tetragonal LaMnC in P4_2/mmc; PBE; magnetic moment per atom 0.00 Bohr magnetons per atom
orthorhombic lanthanum gallate in Pnma; HSE06; calculated smallest valence-to-conduction band separation at the same k-point 5.51 eV [experiment: band gap 4.4 eV]
CaNi2RhB2 in P6/mmm; r²SCAN; formation energy -0.47 eV per atom
h-holmium manganite; r²SCAN; ρ_calc 7.31 g/cc; formation energy with respect to competing phases -36 meV per atom
orthorhombic Tl2AlF5·H2O in Cmcm; r²SCAN; V/N 13.8 Å³ per atom
monoclinic Rb2Pt3Se4 in C2/m; HSEsol; formation energy -0.70 eV per atom
cubic AcMn7O12 in Im-3; r²SCAN; magnetic moment per atom 1.40 Bohr magnetons per atom
monoclinic Y2Mg7S10 in C2/m; HSE06; calculated bandgap 3.35 eV
monoclinic KAgAuP3 in Cc; r²SCAN+rVV10; bulk modulus 57 GPa
tetragonal V5Mn4Sn in P4/mmm; r²SCAN; magnetic moment per atom 0.14 Bohr magnetons per atom
orthorhombic VClF2 in Pnma; r²SCAN; ρ_calc 3.02 g/cc; cohesive energy (E_coh) 4.59 eV per atom
orthorhombic ordered Hf0.4Zr0.6O2 in Imm2; r²SCAN; ρ_calc 7.92 g/cc; formation energy with respect to competing phases 60 meV per atom; cohesive energy (E_coh) 7.59 eV per atom
orthorhombic Ta5B3N in Cmcm; r²SCAN; calculated bandgap 0.00 eV
Li2TiF4 in Fd-3m; r²SCAN+U (remark: the magnetic order is undecided); max. atomic moment 1.36 Bohr magnetons; magnetization 0.30 T; min(E_non-FM) − EFM 0.0 meV per magnetic atom
orthorhombic AgCuFe2Te4 in I222; r²SCAN; ρ_calc 6.09 g/cc; cohesive energy (E_coh) 3.27 eV per atom
monoclinic TlScF4 in C2/c; r²SCAN+rVV10; V/N 15.8 Å³ per atom
tetragonal ordered Ba0.5Sr0.5O in P4/mmm; r²SCAN; V/N 19.4 Å³ per atom
trigonal Ba2CoO4 in P-3m1; r²SCAN+U; ρ_calc 5.18 g/cc
cubic MoSBr in F-43m; r²SCAN+rVV10; ρ_calc 5.60 g/cc; formation energy with respect to competing phases -44 meV per atom; cohesive energy (E_coh) 4.45 eV per atom
orthorhombic K2AlF5·H2O in Cmcm; r²SCAN; ρ_calc 2.68 g/cc; formation energy with respect to competing phases -1 meV per atom; cohesive energy (E_coh) 4.42 eV per atom
tetragonal Na2LiPS4 in P-42m; r²SCAN; electronic part of the relative permittivity at the r²SCAN level 2.29
cubic ZrNbF6 in Fm-3m; PBE; magnetic moment per atom 0.00 Bohr magnetons per atom
orthorhombic nickel oxyhydroxide (NiO(OH)) in Pmn2_1; r²SCAN+U+rVV10; V/N 7.3 Å³ per atom
trigonal CoOsIr in P3m1; PBEsol; ρ_calc 18.85 g/cc; electronic density of states at the Fermi level N(EF) 0.95 per eV per atom
tetragonal tetratantalum hafnium pentacarbide (HfTa4C5) in I4/m; r²SCAN; bulk modulus 322 GPa
rhombohedral Fe4As in R-3m; r²SCAN; formation energy -0.01 eV per atom
monoclinic CoRhGe2 in P2_1/m, nonmagnetic calculation; r²SCAN; ρ_calc 9.08 g/cc; cohesive energy (E_coh) 4.77 eV per atom; electronic density of states at the Fermi level N(EF) 0.512 per eV per atom
Cr3TeBr7 in P3m1; r²SCAN+U; ρ_calc 4.46 g/cc; formation energy with respect to competing phases 9 meV per atom
monoclinic Li2Fe2O5 in C2/m; r²SCAN+U; max. atomic moment 3.84 Bohr magnetons; magnetization 0.00 T; min(E_non-FM) − EFM -35 meV per magnetic atom
monoclinic PdRhTe2I2 in C2/m; HSE06; calculated bandgap 0.44 eV
tetragonal magnesium sulfate (MgSO4) in I-4; HSE06; V/N 17.7 Å³ per atom [experiment: MgSO4 (Pnma): volume 11.35 Å³/atom (293 K, diffraction)]
monoclinic antimony trioxide (Sb2O3) in C2/m, temperature: 300; Boltzmann equation in PET-MAD, on a structure that the potential relaxed and DFT didn't; relative weight of the Wigner coherence term in κ_lat at room temperature (BTE with an ML interatomic potential) 7 %; relative contribution of four-phonon processes to the scattering of heat-carrying modes at room temperature, from the Boltzmann transport equation with a machine-learned potential 9 %; mean free path above which phonons carry half of the heat at room temperature (Boltzmann transport, machine-learned potential) 14.6 nm